rhombohedral InScY₂N₄ (R3m); PET-MAD-S 1.6+D3(BJ) (machine-learned potential); polycrystalline shear modulus in the Voigt-Reuss-Hill approximation: 108.4 GPa; E_Hill: 268.1 GPa; C11: 330.2 GPa; C12: 96.50 GPa; C13: 83.19 GPa; C33: 342.0 GPa
tetragonal MgC₂ (I4/mmm); PBE; cell volume per atom: 13.1 Å³ per atom
hexagonal SnCu (P6₃/mmc), at the lattice parameters of AuSn; revPBE; calculated E_gap: 0.00 eV
cubic CdNa₂Si (F-43m); PBE (remark: without LO-TO splitting); highest Γ-point phonon frequency: 203 cm⁻¹
hexagonal RuPBr (P-6m2), pressurized to 1.5 GPa; HSE03; calculated E_gap: 0.00 eV
orthorhombic CuMgP (Pnma), +3% [100]/[001] shear strain; LAK; calculated E_gap: 0.27 eV
cubic GaAs, uniaxial strain ε = +0.8% along [110]; PBE+D3(BJ) (remark: without LO-TO splitting); highest Γ-point phonon frequency: 268 cm⁻¹ [experiment: unstrained GaAs (F-43m): highest zone-centre phonon = 267.5 cm⁻¹ (zone-centre TO phonon)]
tetragonal AlYN₂ (I4₁/amd); HSE06@PBE; calculated E_gap: 2.30 eV